First-principles data

compound & space group & case & expt. & method & remark & result \\
\hline
Ni5Ta & F-43m, no. 216 & - & - & SevenNet-l3i5 (machine-learned potential) & without LO-TO splitting & highest zone-center phonon 383 cm-1 \\
Cl12NiTa2 & P-1, no. 2 & uniaxial [100] strain of -1.2% & - & r2SCAN+rVV10 & doubtful & hole mass (harmonic mean over directions) 3.709 m_e \\
Au3CuLa2Sn4 & P-4m2, no. 115 & (110) biaxial strain, ε = +0.8% & - & PBEsol & - & volume 23.4 Å³/atom \\
BrCl5Cs2Ni & I4mm, no. 107 & (001) biaxial strain, ε = -1.2% & - & PBEsol & doubtful & hole mass (harmonic mean over directions) 1.459 m_e \\
SnO (stannous oxide) & Pmn2_1, no. 31 & sheared by +4.5% between the [100] and [001] axes & unstrained SnO (P4/nmm): smallest direct gap = 2.27 eV & HSE06+D3(BJ) & - & computed smallest direct gap 2.760 eV \\
TaP (tantalum phosphide) & Cmcm, no. 63 & - & - & r²SCAN & - & volume 15.5 Å³/atom \\
MgCl2 & - & sheet, -0.5% biaxial strain in its plane & - & LDA & - & ionization potential 8.30 eV \\
AsCu2PSc4Se4 & C222, no. 21 & - & - & HSE06 & - & computed smallest direct gap 1.450 eV \\
N3NbTiV & P3m1, no. 156 & - & - & SCAN & - & volume 9.6 Å³/atom \\
KOTl & C2/m, no. 12 & - & - & PBEsol & - & electron effective mass 0.39 m_e \\
Co3Ni2Ru3 & Immm, no. 71 & - & - & PBEsol & - & bulk modulus 272 GPa \\
Co6P4Zr & P-6m2, no. 187 & - & - & WC & - & density of states within about 0.4 eV of the Fermi level 0.678 states/eV per atom \\
Co5Fe3Mn2 & P4/mmm, no. 123 & - & - & PBEsol & doubtful & spin polarisation near the Fermi level 24.37 % \\
Cl10H6Pb4Si4 & P-1, no. 2 & uniaxial [100] strain of -3.6% & - & LDA & - & electron effective mass 1.04 m_e \\
Na2ScInCl6 & R3 & +0.75% uniaxial strain along [1-100] & - & HSE06 & - & computed band gap 3.67 eV \\
AsCuFSr & P4/nmm, no. 129 & - & - & TM & - & computed band gap 0.00 eV \\
In3Pd4Sn3 & P3m1, no. 156 & - & - & PET-OMat-S (machine-learned potential) & - & elastic constant C44 33.75 GPa; Poisson's ratio (Hill average) 0.416 \\
BaCoHO2 & P4/mmm, no. 123 & - & - & PBEsol & - & elastic constant C13 88.60 GPa; elastic constant C33 187.4 GPa; elastic constant C44 91.98 GPa; largest spin moment on one atom 1.576 μB; Poisson's ratio (Hill average) 0.260; longitudinal speed of sound in a polycrystal 5.935 km/s \\
CI3F3Ge & C2/m & - & - & SOGGA11 & - & electron effective mass 1.16 m_e \\
AgC2KN2 & R-3m, no. 166 & -3% axial strain along [1-100] at fixed cross-section & - & TASK & doubtful & hole mass (harmonic mean over directions) 3.288 m_e \\
tetragonal yttrium dicarbide & I4/mmm, no. 139 & uniaxial [110] strain of +1% & unstrained YC2 (I4/mmm): volume = 13.95 Å³/atom (diffraction) & r²SCAN & - & volume 14.0 Å³/atom \\
AlKO4Si & I-4, no. 82 & (001) biaxial strain, ε = -1% & - & r2SCAN0 & - & computed band gap 7.51 eV \\
Co6W7 & R-3m, no. 166 & (10-10) biaxial strain, ε = +1.2% & - & HSE06 & - & density of states within about 0.4 eV of the Fermi level 0.511 states/eV per atom \\
GaO6ScY2 & R-3, no. 148 & in the Y2ScAlO6 lattice & - & G0W0+BSE & - & binding energy of the lowest direct exciton 0.777 eV; energy of the lowest bright exciton 6.399 eV; reflectance at 589 nm 11.74 %; refractive index at 589 nm 2.042 \\
BiPSr2Zn & Cmc2_1, no. 36 & pressure: 8 GPa & - & HSE06 & - & computed smallest direct gap 0.342 eV \\
Al4CuNi2 & R-3m, no. 166 & - & - & HSE06 & - & computed band gap 0.00 eV \\
Hf4MoS8Te2 & P3m1, no. 156 & - & - & PBEsol & - & computed band gap 0.00 eV \\
C2HfN5Nb6 & Imm2, no. 44 & - & - & HSE06 & - & formation energy -1.05 eV/atom \\
WTeO6 & Cmmm & +1.6% biaxial strain in the (100) plane & - & PBEsol & - & electron effective mass 0.37 m_e \\
HfOS (hafnium oxysulfide) & P2_13, no. 198 & uniaxial [001] strain of +1.5% & - & r²SCAN & - & static dielectric constant 15.5 \\
ScSbS & P4/nmm & - & - & HSE06 & doubtful: it includes the strain energy of another functional's geometry & formation energy -1.20 eV/atom \\
SiH4 (monosilane) & I-43m, no. 217 & - & - & vdW-DF-cx & - & elastic constant C11 2.05 GPa; elastic constant C12 1.87 GPa; elastic constant C44 2.96 GPa \\